Calculated properties

GFN1-xTB (tight binding) run on Ga₅NPAs₃ [Cm, #8], external pressure of 2 GPa finished: mean atomic volume = 20.4 Å^3/atom
PBEsol run on MnRuCoGa [R3m] (remark: doubtful) finished: mean atomic volume = 12.2 Å^3/atom
r2SCAN+D3(BJ) run on C₁₀Br₈N₂ [P2₁/c, #14] finished: mean atomic volume = 20.8 Å^3/atom
r2SCAN+D3(BJ) run on AlIn3Se4 [Cm], P1 order with 0% unlike pairs finished: mean atomic volume = 28.5 Å^3/atom
EAM (force field) run on CoPd [Pmma, #51], external pressure of 20 GPa finished: mean atomic volume = 12.0 Å^3/atom
r2SCAN run on LaCoO₃ [R3̄c, #167], under biaxial strain of -1% in the (0001) plane finished: mean atomic volume = 10.9 Å^3/atom; vs observed: unstrained LaCoO3 (Pm-3m): volume = 11.15 Å³/atom (diffraction)
PET-MAD-S 1.6 (machine-learned potential) run on Rh₂Pd₃ [R3̄m, #166] finished: mean atomic volume = 14.4 Å^3/atom
MACE-MPA-0 (machine-learned potential) run on ZnCuMo2O8 [P-1], at 8 GPa finished: mean atomic volume = 11.0 Å^3/atom
LDA run on Ba₄YAsO₈ [Cmmm, #65] finished: mean atomic volume = 15.5 Å^3/atom
MACE-MPA-0 (machine-learned potential) run on VMnFe [P4/nmm, #129] finished: mean atomic volume = 12.1 Å^3/atom
r2SCAN+rVV10 run on ScNi₂ [Fd3̄m, #227], external pressure of 10 GPa finished: mean atomic volume = 12.6 Å^3/atom; vs observed: ScNi2 (Fd-3m) at ambient pressure: volume = 13.84 Å³/atom (diffraction)
PET-OMat-S (machine-learned potential) run on Ba5Ga5Sn [P-6m2], +2.4% biaxial strain in the (0001) plane finished: mean atomic volume = 33.1 Å^3/atom